DFT results

When Zr2Ga (I4/mcm) is measured, a = 6.712, c = 5.443 Å (CuAl2 type). PBE0 gives Zr2Ga [No. 140] a lattice parameter a of 6.709 Å and a c-axis length of 5.420 Å.
Experimentally, Ni3P (I-4) has a volume of 10.98 Å³/atom (diffraction). PBE gives Ni3P [No. 82] a cell volume per atom of 11.0 Å^3/atom.